{"compound": "orthorhombic Ba4B11O20F", "space_group": "Cmc21, No. 36", "method": "optB88-vdW", "lattice constant a [Å]": 18.900, "lattice constant b [Å]": 10.707, "lattice constant c [Å]": 8.636, "experiment": "a = 18.811, b = 10.715, c = 8.603 Å (296 K, diffraction, on the paper's own axes)"}
{"compound": "β-Cs2SO4", "method": "r2SCAN+D4", "lattice constant a [Å]": 8.228, "lattice constant b [Å]": 6.236, "lattice constant c [Å]": 10.911, "experiment": "a = 6.26 Å (oP28, on the paper's own axes)"}
{"compound": "orthorhombic CsSmCdSe3 (cesium samarium cadmium selenide)", "space_group": "Cmcm, No. 63", "method": "vdW-DF-cx", "lattice constant a [Å]": 4.284, "lattice constant b [Å]": 15.760, "lattice constant c [Å]": 11.138, "experiment": "a = 4.3, b = 15.779, c = 11.201 Å (153 K, diffraction, on the paper's own axes)"}
{"compound": "cubic Laves phase YRh2", "method": "GGA-PBE", "lattice constant a [Å]": 7.547, "experiment": "a = 7.488 Å (diffraction)"}
{"compound": "tetragonal NdB4 (neodymium boride)", "space_group": "P4/mbm, No. 127", "method": "LAK", "lattice constant a [Å]": 7.265, "lattice constant c [Å]": 4.143, "experiment": "a = 7.225, c = 4.103 Å (UB4 type)"}
{"compound": "NbAu2", "space_group": "P6/mmm", "method": "vdW-DF2", "lattice constant a [Å]": 4.847, "lattice constant c [Å]": 2.847, "experiment": "a = 4.61, c = 2.72 Å (diffraction)"}
{"compound": "monoclinic Na2CdGe2S6", "space_group": "Cc, No. 9", "method": "LDA", "lattice constant a [Å]": 7.110, "lattice constant b [Å]": 12.466, "lattice constant c [Å]": 11.361, "cell angle β [degrees]": 98.54}
{"compound": "LuRh2 Laves phase", "method": "optB86b-vdW", "lattice constant a [Å]": 7.411, "experiment": "a = 7.412 Å (C15 Cu2Mg type)"}
{"compound": "melilite-type Sr2CdGe2OS6", "method": "BEEF-vdW", "lattice constant a [Å]": 9.794, "lattice constant c [Å]": 6.326, "experiment": "a = 9.608 Å (tetragonal)"}
{"compound": "orthorhombic LaScO3", "space_group": "Pnma", "method": "B3LYP", "lattice constant a [Å]": 5.851, "lattice constant b [Å]": 8.161, "lattice constant c [Å]": 5.708, "experiment": "a = 5.791, b = 8.095, c = 5.68 Å (diffraction, on the paper's own axes)"}
{"compound": "L12 FePd3", "space_group": "Pm-3m", "method": "optB88-vdW", "lattice constant a [Å]": 3.886, "experiment": "a = 3.851 Å (cP4, L1_2 type)"}
{"compound": "MgAl2O4 spinel", "method": "rVV10", "lattice constant a [Å]": 8.184, "experiment": "a = 8.083 Å (spinel, powder, 294 K, quenched from 1273 K, X-ray diffraction)"}